Computed values

Calculations on monoclinic CuCd(SeO3)2 (P2_1/c, monoclinic) (on the r2SCAN structure) with TASK yield a calculated least direct gap of 1.69 eV. With vdW-DF3-opt2, we obtain for orthorhombic CsTmZnTe3 (Cmcm, orthorhombic) a lattice constant a of 4.351 Å, a lattice constant b of 16.617 Å and a lattice constant c of 11.485 Å. Experimentally, it has a = 4.347, b = 16.712, c = 11.516 Å (153 K, diffraction, on the paper's own axes). Calculations on orthorhombic CsPbBr3 (Pnma) with RPBE (remark: of the electrons alone, at long wavelengths) yield a refractive index of 1.98 and a birefringence of 0.00986. Calculations on L10 NbIr with revTPSS yield a bulk modulus of 284 GPa. In the lab, it shows a bulk modulus of 301 GPa (CuAu type).